compound  space group  case  theory  remark  result  measured
8H-carborundum  P6$_{3}$mc, No. 186  -0.5% isotropic strain within the (0001) plane  r²SCAN  -  strain component in the direction normal to (0001) 0.087 %  -
MgSrSF$_{2}$  P4mm, No. 99  -  PET-MAD-S 1.6 (machine-learned potential)  -  frequency of the lowest Γ-point optical mode (negative values denote imaginary frequencies) 137.4 cm⁻¹  -
elemental tin  I4/mmm, No. 139  -  r²SCAN  -  volumetric mass density 5.263 g/cm³; average nearest-neighbor distance 2.834 Å; lattice parameter a 8.027 Å; c-axis length 4.650 Å; Sn-site bond length averaged over the 4 nearest neighbours 2.851 Å  Sn (β (white, tetragonal), I41/amd): density = 7.298 g/cm³
YScN$_{2}$  P4/nmm, No. 129  -  r²SCAN  doubtful  electron effective mass m* 0.23 m_e  -
Al$_{3}$V$_{2}$Nb  C2/m, No. 12  -  optB88-vdW  -  cell volume per atom 15.1 Å³ per atom  -
CaCsCO$_{3}$F  P$\bar{6}$m2, No. 187  constrained to the CsSrCO$_{3}$F lattice  r2SCAN+D4  without LO-TO splitting  highest Γ-point phonon frequency 1446 cm⁻¹  -
Cu$_{3}$AgNi  R3m, No. 160  -  EAM (force field)  -  bulk modulus B$_{0}$ 118 GPa  -
YScMg  I4mm, No. 107  -  r2SCAN+rVV10  -  theoretical VBM–CBM gap 0.00 eV  -
AuZn2Ga  R3m  -  r²SCAN  -  E$_{f}$ -0.07 eV/atom  -
SnCuNi$_{2}$  P4/mmm, No. 123  -  r²SCAN  -  cell volume per atom 12.9 Å³ per atom  SnCuNi2 (Fm-3m): volume = 13.05 Å³/atom (diffraction)
AgCu$_{2}$Mo  P4/mmm, No. 123  -  MACE-MPA-0 (machine-learned potential)  -  shear modulus (VRH average) 42.36 GPa; polycrystalline Young's modulus (Hill) 116.0 GPa; C$_{11}$ 248.6 GPa; C$_{12}$ 101.8 GPa; C$_{13}$ 118.9 GPa; C$_{33}$ 167.9 GPa  -
KAuS  Cmcm  -  PET-OMat-S (machine-learned potential)  doubtful: it relaxed to a cell whose proportions differ from the given one's by over 8%  average lattice thermal conductivity at 300 K 0.880 W m-1 K-1; Tr(κ$_{L}$)/3 at 300 K with zero isotopic mass variance 0.883 W m-1 K-1  -
In$_{2}$AuPd  P$\bar{3}$m1, No. 164  -  OFR2  -  DOS near E$_{F}$ (about ±0.2 eV) 0.412 states/eV per atom; average Fermi velocity 9.365 10⁵ m/s  -
SnScZn$_{2}$  P4/mmm, No. 123  -  PET-OMat-S (machine-learned potential)  -  E$_{f}$ -0.38 eV/atom  -
SnCdAgCuS$_{2}$Se$_{2}$  P1, No. 1  -  HSE06  -  cell volume per atom 24.7 Å³ per atom  -
GaIn$_{3}$Sc$_{3}$N$_{7}$  R3m, No. 160  -1% isotropic strain within the (0001) plane  r²SCAN  without LO-TO splitting  highest Γ-point phonon frequency 670 cm⁻¹  -